Computed values

We ran DFT (r2SCAN) on Mg4NbPt5 (P4/mmm) and found that its real permittivity ε′ at 633 nm is -10 and its ε2 at 633 nm is 19.

We ran DFT (r2SCAN) on tetragonal Zr3Ni4Sb2As2 (I-42m) and found that its ratio of bulk to shear moduli (K/G) is 1.81, its P-wave velocity VP is 5.40 km s⁻¹, its speed of sound (transverse waves) is 3.05 km s⁻¹, its mean sound velocity vm is 3.39 km s⁻¹, its ΘD is 380 K and its minimal lattice thermal conductivity (k_min) is 0.91 W/(m·K).

We ran DFT (r2SCAN) on Mg12InGa3 (P4/mmm) and found that its resistivity–mean free path product along the worst axis is 11.0 ×10⁻¹⁶ Ω m².

We ran r2SCAN+rVV10 on tetragonal La2MgCoSb (P4/mmm) and found that its Fermi-level density of states g(EF) in the presence of SOC is 0.42 per eV per atom.

We ran DFT (r2SCAN) on tetragonal Nb5GaSn2 (I4/mcm) and found that its cell volume per atom is 18.4 Å³ per atom. In the lab, it shows a volume of 18.13 Å³/atom (diffraction).

We ran DFT (r2SCAN) on rhombohedral CaNiSi2 (R-3m) and found that its formation enthalpy is -0.60 eV per atom.

We ran r2SCAN+rVV10 on rhombohedral CaBi2O4 (R-3m) and found that its energy offset between the first and second valence bands is 0.00 eV.

When hexagonal BaY3Ru (P6_3/mmc) is calculated with DFT (r2SCAN), the N(EF) is 0.79 per eV per atom.

We ran DFT (r2SCAN) on orthorhombic MnAu3Al (Cmcm) and found that its Fermi-level density of states g(EF) in the presence of SOC is 0.25 per eV per atom.

We ran DFT (r2SCAN) on cubic CoBe5 (F-43m) and found that its Co 3d projected DOS at the Fermi level (states/eV per Co atom) is 1.39.

When orthorhombic FrBeF3 (Pnma) is calculated with DFT (r2SCAN), the formation enthalpy is -3.35 eV per atom.

When tetragonal Ba4SbAsO (I4mm) is calculated with r2SCAN+rVV10 shifted to the HSE06 gap, the calculated blueshift of the absorption onset from the bandgap is 0.03 eV, the direct absorption onset at α = 10 μm⁻¹ is 2.19 eV, the direct-transition absorption coefficient α(589 nm) is 8.0 per μm and the ideal solar cell efficiency for a 0.5 μm thick absorber with direct absorption only is 31.5 %.